Calculated properties

compound  space group  case  functional  remark  result  lab value
beta-Si₃N₄  -  bands: hse06, direction: fastest, kelvin: 600, field: 100, length: 50  ensemble Monte Carlo (on r2SCAN's valleys corrected by HSE06)  -  electron mobility parallel to the electric field at 600 K (Monte Carlo) 85 cm2/V·s  -
MgAl2O4  R-3  -  r²SCAN  -  magnetic moment 0.0 μ_B/atom  -
chalcopyrite ZnSiAs2  I-42d  -  r2SCAN+rVV10 with independent particles and HSE06's gap  -  variation of the optical absorption onset with polarisation 0.13 eV; ion-clamped dielectric constant within the independent-particle approximation (IPA) 10.36; theoretical maximum solar cell efficiency for a film 500 nm thick 13.1 %; optical absorption coefficient α at 589 nm 0.10 per μm  electronic permittivity 10.475 (along c)
Fe₃Co₄Ga  #166  -  r²SCAN  -  bulk elastic modulus 210 GPa  -
CoRhSi₄  #141  spin-orbit: if heavy  isotropic Eliashberg theory in r2SCAN  -  isotropic Eliashberg Tc 2.6 K  -
PdSi₃P₄  #121  -  r²SCAN  -  magnetic moment 0.0 μ_B/atom  -
Ac₄Si₃  #220  -  HSE06  -  ΔHf -0.6 eV atom⁻¹  -
(Se₂S₂)(SO₃F)₂  #2  -  HSE06+D3  -  ΔHf -1.0 eV atom⁻¹  -
InGa2N3  Cmc21  -  r²SCAN  -  calculated Kane energy EP of the lowest direct interband transition 6.32 eV; calculated optical absorption edge minus bandgap 0.04 eV  -
SrLaZrTaO₄N₂  #4  -  r²SCAN  -  density ρ 7.21 g/cc; signed distance to the hull of all other phases (positive above) 40 meV atom⁻¹; E_coh per atom 6.91 eV atom⁻¹  -
ordered CdSb₀.₅As₀.₅  #29  temperature: 600, bands: hse06, carriers: holes, doping: 19  phonons at Γ and the response to a field (r2SCAN+rVV10)  -  low-frequency dielectric constant used as input to AMSET 29.3; effective polar optical phonon energy ħω_po 11 meV  -
AlTa₃O₆  #182  -  r²SCAN  -  magnetic moment 0.0 μ_B/atom  -
YZr₂TaO₈  #13  -  r²SCAN  -  calculated direct band gap 3.58 eV  -
Li2O  Fm-3m  -  r²SCAN  or more  minimum energy separation to the next conduction band for states near the CBM 5.00 eV; splitting between the lowest and next conduction bands at the conduction band minimum 5.00 eV  -
CdHfF₆  #225  -  HSE06 with spin-orbit coupling where it matters, over all directions  -  average electron effective mass 0.64 m0  -
cubic SrGeO₃  -  -  r²SCAN  -  cell volume per atom 11 Å^3/atom  SrGeO3 (C2/c): volume 15.91 Å³/atom (293 K, diffraction)
ZnGa₂SnN₄  #82  -  HSE06  -  calculated bandgap energy 1.9 eV  -
AgFeO₂  #166  temperature: 300, grain: 50  Boltzmann equation in PET-OMat, on a structure that the potential relaxed and DFT didn't  -  direction-averaged κL for 50 nm grains at 300 K from the phonon BTE with an MLIP 9.94 W m⁻¹ K⁻¹  -
TaIrSn  #216  temperature: 300  HSE06  -  HSE06 κph(300 K) along the crystallographic c axis from the Peierls–Boltzmann equation 23.31 W m⁻¹ K⁻¹  -
As₂Se₅  #43  -  at 0 K, r2SCAN+rVV10  -  max. clamped EO coefficient rij 5.46 pm/V; highest clamped EO figure of merit n³r 91.1 pm/V; clamped n³r/ε in the optimal direction (ε parallel to the applied field) 11.57 pm/V  -
K₃Ni₂SbO₆  #182  -  r2SCAN+U  -  bulk elastic modulus 110 GPa  -
ordered Mg₀.₂₅Zn₀.₇₅Sb  #4  temperature: 600, bands: hse06, carriers: holes, doping: 19  AMSET without the carriers' screening of phonons (r2SCAN's bands fitted to HSE06's, with spin-orbit coupling)  -  AMSET thermopower at 600 K for 10¹⁹ cm⁻³ hole doping 299 μV/K; (S²σ)_max for hole doping (AMSET, T = 600 K) 31.3 μW/(cm K²); (S²σ)_max for hole doping along the highest-PF axis (AMSET, T = 600 K) 41.0 μW/(cm K²); AMSET peak σS² along the most favorable axis divided by σS² along the least favorable axis at equal p-type doping and 600 K 1.9; peak p-type ZT at 600 K with an assumed lattice thermal conductivity 1.01  -
ullmannite-type PdSbTe  -  -  r2SCAN+rVV10  -  cell volume per atom 24 Å^3/atom  volume 23.27 Å³/atom (diffraction)
Ga₂Te₅  #58  -  r2SCAN+rVV10  -  lattice contribution to the thermal conductivity along a at 300 K (Boltzmann transport, r2SCAN functional) 2.13 W m⁻¹ K⁻¹; b-axis lattice thermal conductivity at 300 K from the Boltzmann transport equation with r2SCAN 1.60 W m⁻¹ K⁻¹; κph ∥ c (300 K, BTE, r2SCAN) 4.91 W m⁻¹ K⁻¹; Λ50 at 300 K (phonon BTE, r2SCAN) 24.2 nm; isotope-pure κph at T = 300 K, averaged over directions (BTE, r2SCAN) 2.92 W m⁻¹ K⁻¹; relative weight of four-phonon processes in the scattering of heat-conducting phonons at 300 K (r2SCAN Boltzmann transport) 7.9 %  -
RbMo₃Te₃  #176  -  r²SCAN  -  cell volume per atom 29 Å^3/atom  -
ZrTiN2  I41/amd  -  r²SCAN  -  density ρ 6.38 g/cc; signed distance to the hull of all other phases (positive above) 76 meV atom⁻¹; E_coh per atom 6.86 eV atom⁻¹; density of states at the Fermi level 0.41 per eV per atom  -
TmLuO₃  #148  -  HSE06+D3  -  density ρ 9.72 g/cc; signed distance to the hull of all other phases (positive above) 43 meV atom⁻¹  -
Na2HgSiO4  I-42m  -  r²SCAN  -  ΔHf -2.0 eV atom⁻¹  -
CeTiO₄  #141  -  r2SCAN+U  -  rigidity modulus 50 GPa; modulus of elasticity 137 GPa  -
NaBa₃Nd₃Si₆O₂₀  #40  -  r²SCAN  -  density ρ 4.46 g/cc; signed distance to the hull of all other phases (positive above) 1 meV atom⁻¹  -
Ta₃N₂  #167  -  r²SCAN  -  bulk elastic modulus 316 GPa  -
Sc₄As₃Te  #194  -  r²SCAN  -  cell volume per atom 22 Å^3/atom  -